formula	symmetry	theory	remark	result	experimental value
Cs7 Ir6 La1 O21	P6$_3$/mmc, no. 194	DFT (PBEsol)	-	maximum atomic magnetic moment μ$_{max}$ 0.69 μB; saturation magnetisation μ_0M_s 0.00 T; energetic preference for ferromagnetism over the lowest-lying alternative ordering -62 meV per magnetic atom	-
Ba2 Ce4 Ru11	P-3m1, no. 164	r2SCAN meta-GGA	the magnetic order is undecided	maximum atomic magnetic moment μ$_{max}$ 0.26 μB; saturation magnetisation μ_0M_s 0.02 T; magnitude of the spin polarisation of the Fermi-level density of states 12 %; energetic preference for ferromagnetism over the lowest-lying alternative ordering 0.0 meV per magnetic atom	-
Fe17 Pt2	I4/mmm, no. 139	r2SCAN meta-GGA	the magnetic order is undecided	maximum atomic magnetic moment μ$_{max}$ 3.12 μB; saturation magnetisation μ_0M_s 0.00 T; magnitude of the spin polarisation of the Fermi-level density of states 0.00 %; energetic preference for ferromagnetism over the lowest-lying alternative ordering -1 meV per magnetic atom	-
copper nitrate	P2$_1$/c, no. 14	r2SCAN+U+rVV10	the magnetic order is undecided	maximum atomic magnetic moment μ$_{max}$ 0.66 μB; saturation magnetisation μ_0M_s 0.11 T; energetic preference for ferromagnetism over the lowest-lying alternative ordering 0.0 meV per magnetic atom	-
As5 Co2 Mn3	R-3m, no. 166	r2SCAN meta-GGA	-	maximum atomic magnetic moment μ$_{max}$ 3.88 μB; saturation magnetisation μ_0M_s 0.91 T; magnitude of the spin polarisation of the Fermi-level density of states 59 %; energetic preference for ferromagnetism over the lowest-lying alternative ordering 43 meV per magnetic atom	-
Al3 Gd4 In1 O16 Ta2	P2$_1$, no. 4	r2SCAN+rVV10	the magnetic order is undecided	maximum atomic magnetic moment μ$_{max}$ 6.86 μB; saturation magnetisation μ_0M_s 0.00 T; energetic preference for ferromagnetism over the lowest-lying alternative ordering -2 meV per magnetic atom	-
Mn2 N3 Si1	Cmc2$_1$, no. 36	r2SCAN meta-GGA	-	maximum atomic magnetic moment μ$_{max}$ 3.50 μB; saturation magnetisation μ_0M_s 0.00 T; magnitude of the spin polarisation of the Fermi-level density of states 0.00 %; energetic preference for ferromagnetism over the lowest-lying alternative ordering -249 meV per magnetic atom	-
LiNbO3-type nickel(II) titanate	-	HSE06 hybrid DFT	-	maximum atomic magnetic moment μ$_{max}$ 1.69 μB; saturation magnetisation μ_0M_s 0.00 T; energetic preference for ferromagnetism over the lowest-lying alternative ordering -6 meV per magnetic atom	NiTiO3 (ilmenite, R-3): ordered moment = 2.25 μB (for Ni); NiTiO3 (R-3): saturation moment per atom = 0.446 μB (in a saturating field, 1.5 K, pulsed-field magnetisation)
Cu1 O6 Ru1 Ti1	Cmmm, no. 65	r2SCAN meta-GGA	-	maximum atomic magnetic moment μ$_{max}$ 0.71 μB; saturation magnetisation μ_0M_s 0.00 T; magnitude of the spin polarisation of the Fermi-level density of states 0.00 %; energetic preference for ferromagnetism over the lowest-lying alternative ordering -19 meV per magnetic atom	-
As1 Ni1 O7 Re1	P-3, no. 147	r2SCAN+U+rVV10	-	maximum atomic magnetic moment μ$_{max}$ 1.71 μB; saturation magnetisation μ_0M_s 0.00 T; energetic preference for ferromagnetism over the lowest-lying alternative ordering -2 meV per magnetic atom	-
Rb4Nb19O49	Immm	r2SCAN meta-GGA	the magnetic order is undecided	maximum atomic magnetic moment μ$_{max}$ 0.16 μB; saturation magnetisation μ_0M_s 0.01 T; magnitude of the spin polarisation of the Fermi-level density of states 26 %	-
La4Ni3Ir	R-3m	r2SCAN meta-GGA	-	maximum atomic magnetic moment μ$_{max}$ 0.08 μB; saturation magnetisation μ_0M_s 0.00 T; magnitude of the spin polarisation of the Fermi-level density of states 0.00 %; energetic preference for ferromagnetism over the lowest-lying alternative ordering -7 meV per magnetic atom	-
Bi32 Cu22 La24 Mn1 Pd1	I-4, no. 82	r2SCAN+rVV10	the magnetic order is undecided	maximum atomic magnetic moment μ$_{max}$ 4.10 μB; saturation magnetisation μ_0M_s 0.03 T; energetic preference for ferromagnetism over the lowest-lying alternative ordering -1 meV per magnetic atom	-
Ba4 H1 O1	Imma, no. 74	r2SCAN meta-GGA	-	maximum atomic magnetic moment μ$_{max}$ 0.12 μB; saturation magnetisation μ_0M_s 0.16 T; magnitude of the spin polarisation of the Fermi-level density of states 85 %	-
As16 Cu2 Mo1 Sn7 Zn6	P-4, no. 81	r2SCAN+rVV10	the magnetic order is undecided	maximum atomic magnetic moment μ$_{max}$ 1.11 μB; saturation magnetisation μ_0M_s 0.02 T; magnitude of the spin polarisation of the Fermi-level density of states 23 %; energetic preference for ferromagnetism over the lowest-lying alternative ordering 2 meV per magnetic atom	-
Fe5Ni4	I4/mmm	r2SCAN meta-GGA	-	maximum atomic magnetic moment μ$_{max}$ 3.00 μB; saturation magnetisation μ_0M_s 1.95 T; magnitude of the spin polarisation of the Fermi-level density of states 32 %; energetic preference for ferromagnetism over the lowest-lying alternative ordering 103 meV per magnetic atom	-